DFT results

N(i)⁰ in CaMg4Ag2 (P42/mnm) (calculated in a cell of 28 atoms) was studied in DFT-HSE06, where its density of states within about 0.4 eV of the Fermi level equals 0.312 states/eV per atom.
LiFeSnPbO6 (R3) was studied in DFT-r2SCAN (remark: doubtful: the run may have ended in a false, metastable or unconverged electronic or spin state), where its magnetic moment equals 0.13 μB per atom.
Al substituting for Ge (5-fold site) in LaNiGe3 (I4mm) (1 in 15) was studied in DFT-HSE06, where its density of states within about 0.4 eV of the Fermi level equals 0.236 states/eV per atom.
Within DFT-HSE06, a (010) film of WIrCo2 (about 9 Å thick ({10-10} on the underlying hexagonal axes), with Rh for the outermost Ir) is found to have a calculated band gap of 0.00 eV.
Au substituting for Ag (site 2 of 4) in AgAl (Fmm2) (1 in 12) was studied in DFT-HSE06, where its density of states within about 0.4 eV of the Fermi level equals 0.299 states/eV per atom.
V(Cs)⁰ in CsCdCl2Br (P4/mmm) (40-atom supercell, elemental reference states) was studied in DFT-PBEsol, where its formation energy equals 5.17 eV.
The (010) surface of TiCu2 (Cmcm) (4.5-Å-thick slab) was studied in DFT-PBEsol, where its work function equals 4.59 eV.
Within SevenNet-0+D3(BJ) (machine-learned potential), the (010) surface of K2Ti2O5 (C2/m) (7.5 Å film) is found to have a surface energy of 0.73 J/m².
Si(As) in Pd5CuAs (P4/mmm) (1 out of 4) was studied in BEEF-vdW, where its density of states within about 0.4 eV of the Fermi level equals 0.589 states/eV per atom.
Ga substituting for Si (site 6 of 7) in Si7C3Ge4 (P1) (1 in 14) was studied in DFT-PBEsol, where its density of states within about 0.4 eV of the Fermi level equals 0.100 states/eV per atom.
Ag4CuIn (P4/mmm) was studied in DFT-PBEsol, where its elastic constant C33 equals 115.2 GPa, its elastic constant C44 equals 39.79 GPa, its Poisson's ratio (Hill average) equals 0.404, its longitudinal speed of sound in a polycrystal equals 3.663 km/s, its transverse speed of sound in a polycrystal equals 1.470 km/s and its elastic Debye temperature equals 194.1 K.
Within DFT-PBEsol, the (001) surface of inverse trirutile WV2O6 (4.3-Å-thick slab) is found to have a surface energy of 1.65 J/m².
Within DFT-HSE06, cubic Sc2O3 (Ia-3) is found to have a calculated widest gap near the Fermi level of 5.716 eV and a calculated gap between filled and empty levels of 5.716 eV. Experimentally, Sc2O3 (Ia-3) has a band gap of 6.3 eV (bixbyite).
Within r2SCAN+rVV10, the (11-20) surface of K2MgCoH6 (P-3m1) (8.6-Å-thick slab) is found to have a density of states within about 0.2 eV of the Fermi level of 0.331 states/eV per atom.
Within SevenNet-l3i5 (machine-learned potential), Ba2CuAgF12 (C2/m) (remark: doubtful) is found to have a volume of 14.9 Å³ per atom.
Within GW (G₀W₀@r2SCAN), β-platinum dioxide is found to have a calculated widest gap near the Fermi level of 1.438 eV and a calculated gap between filled and empty levels of 1.438 eV. In the lab, PtO2 (P-3m1) shows a band gap of 1.3 eV (film, optical).
The (10-11) surface of Nb6Cr7 (R-3m) (8.3-Å-thick slab) was studied in DFT-HSE06, where its calculated band gap equals 0.00 eV.
Rh4As4Te3Se (R3) was studied in DFT-HSE06, where its bulk modulus equals 139 GPa.
The (11-20) surface of Fe3Co3Ni (R3m) (4.9-Å-thick slab) was studied in DFT-r2SCAN, where its density of states within about 0.2 eV of the Fermi level equals 0.746 states/eV per atom, its spin polarisation near the Fermi level equals -59.14 % and its largest spin moment on one atom equals 3.229 μB.
Al(P)⁰ (site 1 of 3) in Ga6Al2P3As5 (Pm) (32-atom supercell, elemental reference states) was studied in WC (remark: doubtful: it includes the strain energy of another functional's geometry), where its formation energy equals 2.55 eV.
The (010) surface of ordered Cd0.5Zn0.5O (Cmc21) (12.6-Å-thick slab) was studied in DFT-r2SCAN, where its ionization energy equals 5.53 eV.
Ba(K) (site 2 of 2) in K2Li4AsSb (Pmm2) (1 out of 8) was studied in DFT-r2SCAN, where its calculated widest gap near the Fermi level equals 0.772 eV and its calculated gap between filled and empty levels equals 0.000 eV.
The (110) surface of Heusler HfNi2Al (Fm-3m) (10.6 Å film) was studied in vdW-DF-cx, where its calculated band gap equals 0.00 eV. Experiment gives bulk HfNi2Al (Fm-3m) a band gap of 0 eV (a metal, no gap).
Within DFT-HSE06, MgBe2Se3 (Cc) is found to have a calculated band gap of 3.53 eV.
Within DFT-PBEsol, the (100) surface of InP (indium phosphide) (P42/mnm) (17.9-Å-thick slab) is found to have a calculated band gap of 1.00 eV. Measurements on bulk InP (sphalerite, F-43m) find a band gap of 1.3 eV.
Within DFT-r2SCAN, V(Ba)⁰ in Ba3Pd4Au4 (I-42m) (calculated in a cell of 33 atoms) is found to have a mean outward shift of the defect site's first shell of neighbours of 0.019 Å and a largest shift of a host atom of 1.024 Å.
The (11-20) surface of MgAgCl3 (R-3) (13.0-Å-thick slab) was studied in DFT-r2SCAN, where its surface energy equals 0.27 J/m².
Within r2SCAN+D3(BJ), Sb(Sn) in alpha-tin monoxide (with 25% antimony) is found to have a lattice constant a of 3.758 Å, a lattice constant c of 4.586 Å, a mean distance from the doped site to its 4 nearest neighbours of 2.167 Å and a change in volume per atom of -5.959 %.
IrRh2Ni2Al5 (P4/mmm) was studied in PET-OMat-S (machine-learned potential), where its bulk modulus equals 183 GPa.
Within mBEEF, the (10-11) surface of hexagonal vanadium diboride (11.7-Å-thick slab) (remark: doubtful: it includes the strain energy of another functional's geometry) is found to have a surface energy of 2.16 J/m².
Ba2Sr6Au (Fm-3m) was studied in PET-OMat-S (machine-learned potential), where its volume equals 53.2 Å³ per atom.
Within DFT-r2SCAN, YZn4Ga2 (Cmmm) is found to have a density of states within about 0.2 eV of the Fermi level of 0.278 states/eV per atom.